Crystal, Symmetry, Method, Result, lab value
CsLaAlAsTe2, Cmcm, DFT-PBE, calculated density 4.68 g/cc; decomposition energy ΔE_d (compound minus competing phases) 84 meV per atom; atomisation energy per atom 3.78 eV atom⁻¹, -
LiO3, Fdd2, DFT-r2SCAN, mean atomic volume 10.4 A^3/atom, LiO3 (Imm2): volume = 9.78 Å³/atom (diffraction)
NaLi2F3, P-3m1, DFT-r2SCAN, calculated VBM–CBM gap 8.56 eV, -
Ca4FeO5, R-3m, r2SCAN+U+rVV10, ΔE_f -2.92 eV atom⁻¹, -